Calculated properties

Crystal	Space group	System	Method	Remark	Result	observed
orthorhombic O4 Sn1 V1	Cmmm	-	AM05	-	largest spin moment on one atom 0.989 μB	-
tetragonal Na1 O2 Tb1	I41/amd	+1% biaxial strain in the (001) plane, other dimensions held	PBEsol	-	largest spin moment on one atom 5.815 μB; energy relative to the unstrained cell 2.532 meV/atom; mean in-plane stress, positive in tension 2.917 GPa	-
monoclinic Cl6 Fe1 H1	C2/m	at 2 GPa	SCAN	-	largest spin moment on one atom 2.464 μB	-
orthorhombic Cu2 O6 Si1 Sn1	Pmm2	+1.5% shear strain between [100] and [010]	HSE06	not the ground state	largest spin moment on one atom 0.773 μB; energy relative to the unstrained cell 0.160 meV/atom; shear stress 0.256 GPa	-
orthorhombic chromium sulfide bromide (CrSBr)	Pmmn	-	rVV10+SOC	-	largest spin moment on one atom 2.902 μB; largest orbital moment on one atom, in size 0.012 μB	ordered moment 3.09 μB (for Cr, at 1.8 K, by neutron diffraction, on a powder)
cubic Al1 O6 Ru1 Sr2	Fm-3m	-	HSE06	not the ground state	largest spin moment on one atom 1.788 μB	-
rhombohedral manganese disulfide (MnS2)	R-3m	+3.6% biaxial strain in the (0001) plane, other dimensions held	N12	-	largest spin moment on one atom 2.891 μB	unstrained MnS2 (Pa-3): ordered moment 5 μB (for Mn, 4.2 K)
FeF4	Cmmm	-	r2SCAN+rVV10	not the ground state; doubtful: the result may have an error that comes from the set-up or the analysis	largest spin moment on one atom 3.190 μB	-
tetragonal Cd1 Co1 S2	P-4m2	-	rev-vdW-DF2	not the ground state; doubtful: it relaxed to a cell whose proportions differ from the given one's by over 8%	largest spin moment on one atom 2.293 μB	-
rhombohedral Ba2 Fe1 Li1	R3m	-	HSE06	-	largest spin moment on one atom 3.353 μB	-
tetragonal rubidium tetrafluoromanganate(II) (Rb2MnF4)	I4/mmm	-	r2SCAN+SOC	not the ground state	largest spin moment on one atom 4.616 μB; largest orbital moment on one atom, in size 0.000 μB	-
rhombohedral Cl6 Mo1 Na1	R-3	+3% uniaxial strain along [0001]	sX-LDA	-	largest spin moment on one atom 1.015 μB	-
triclinic F6 Fe1 Ti1	P-1	on the lattice of MnTiF6	HSE06	-	largest spin moment on one atom 3.618 μB	-
rhombohedral C2 Mg1 Mn1 O6	R-3	-0.5% biaxial strain in the (10-10) plane	r2SCAN+rVV10	-	largest spin moment on one atom 4.459 μB	-
monoclinic O4 Rb4 Rh1	C2/m	-	HSE06	-	largest spin moment on one atom 1.537 μB	-
monoclinic Li1 O6 Ru1 Y2	P21/c	-	HISS	not the ground state; doubtful: differences from other cells or methods may come from unequal k-meshes, smearings or other settings	largest spin moment on one atom 1.939 μB	-
tetragonal Ca1 Mo2 O4	I41/amd	+2.4% uniaxial strain along [100]	LAK	-	largest spin moment on one atom 2.257 μB	-
orthorhombic Br3 Cl1 Cu1 Rb2	Amm2	on the lattice of Rb2AgBr3Cl	LDA+SOC	-	largest spin moment on one atom 0.337 μB; largest orbital moment on one atom, in size 0.010 μB	-
tetragonal Cr1 H5 K2	P4/mmm	-	optB86b-vdW	-	largest spin moment on one atom 2.988 μB	-
kesterite copper manganese tin sulfide	-	on the lattice of Cu2MgSnS4	HSE06	-	largest spin moment on one atom 4.373 μB	Cu2MnSnS4 (I-42m): ordered moment 4.28 μB (for Mn, at 2 K, by neutron diffraction, on a single crystal)
rhombohedral Al1 Co1 Ir1 Ta1	R3m	-	MS1	-	largest spin moment on one atom 1.650 μB	-
cubic barium gadolinium tantalate (Ba2GdTaO6)	Fm-3m	on the lattice of Ba2ScTaO6	PBEsol+SOC	-	largest spin moment on one atom 6.693 μB; largest orbital moment on one atom, in size 0.014 μB	-
Pb2NiF6	P-3	-	LDA+U	-	largest spin moment on one atom 1.799 μB	-
rhombohedral F6 Rb1 Rh1	R-3m	-	HSE06	-	largest spin moment on one atom 1.359 μB	-